Simulation summary

We ran DFT-r2SCAN on BaMgCd4P4 (P-3m1) and found that its theoretical band gap Eg is 0.85 eV.

When CaBeAlSiAs (P3m1) is calculated with Meep, on r²SCAN with the gap of HSE06, the extinction ratio of the wire-grid polariser at a wavelength of 365 nm is 35.2 dB and the WGP transmittance at 365 nm is 57 %.

We ran DFT-r2SCAN on Mg3MoB8 (#191) and found that its volume is 9.3 Å³ per atom.

When the (001) surface of MgB2C2 (Cmce) is calculated with DFT-r2SCAN, the work function Φ is 3.74 eV.

When CsRb2Hf3Ge3TaO16 (Cm) is calculated with PBE0, the magnetic moment is 0.00 μB per atom.

We ran r²SCAN+rVV10 on AgBiO2 (110) (#29) and found that its E_vac − E_VBM is 4.71 eV.

When CuB4As3S2 (118) (#119) is calculated with DFT-r2SCAN, the surface energy γ is 1.03 J/m^2.

We ran DFT-r2SCAN on Cu3Sn (#139) and found that its spin polarization of the current (negative for minority spin) is 0.00 %, its lowest Drude plasma frequency in any crystal direction is 7.46 eV, its plasma frequency maximized over polarization directions is 7.70 eV, its resistivity × mean free path (ρλ) is 9.9 10⁻¹⁶ Ω m², its ρλ along the best axis is 9.7 10⁻¹⁶ Ω m² and its resistivity × electron MFP, worst axis is 10.2 10⁻¹⁶ Ω m².

When RbNaSn2Sb2 (#156) is calculated with r²SCAN+rVV10, the compression modulus is 26 GPa.

We ran DFT-r2SCAN on Bi3S4Cl (#11) and found that its static k value is 34.5.

We ran DFT-r2SCAN on Mg2Al2O5 (#164) and found that its formation enthalpy is -3.06 eV atom⁻¹.

We ran r²SCAN+rVV10 on hafnium oxysulfide (#186) and found that its formation enthalpy is -2.72 eV atom⁻¹.

When LaAlN2 (#122) is calculated with HSE06, of the electrons alone, at long wavelengths, the refractive index anisotropy (Δn) is 0.118 and the refractive index is 2.518.

When magnesium tetrafluoroborate (0001) (#164) is calculated with DFT-r2SCAN, the surface energy γ is 0.10 J/m^2.

When Ba2TaNbO6 (Fm-3m) is calculated with r²SCAN+rVV10, the volume is 13.7 Å³ per atom.

When Ti2Fe4GaAs (#123) is calculated with DFT-HSE06, the theoretical band gap Eg is 1.71 eV.

When neodymium diantimonide (#64) is calculated with linear response in r²SCAN, the EPC constant λ calculated with r2SCAN is 0.34.

We ran Meep, on r²SCAN with the gap of HSE06 on AuO (#88) and found that its extinction ratio of the wire-grid polariser at a wavelength of 193 nm is 37.4 dB and its WGP transmittance at 193 nm is 26 %.

When KNaSb2Se4 (#1) is calculated with r²SCAN+rVV10, the static k value is 10.0.

We ran DFT-HSE06 on (NF3)2·HF (#5) and found that its theoretical band gap Eg is 8.74 eV.

When Be3SiAs2Se2 (Pmc21) is calculated with DFT-r2SCAN, the largest eigenvalue of κ_lat (r2SCAN, phonon BTE, T = 300 K) is 78.16 W m-1 K-1.

We ran r²SCAN+U on gadolinium orthoferrite (#62) and found that its volume is 11.5 Å³ per atom. When it is measured, the volume is 11.50 Å³/atom (diffraction).

We ran DFT-r2SCAN on Ag2Zn2SiO5 (C2) and found that its magnetic moment is 0.00 μB per atom.

When thallium bismuth telluride (#227) is calculated with DFT-HSE06 (remark: without spin-orbit coupling), the theoretical band gap Eg is 0.75 eV.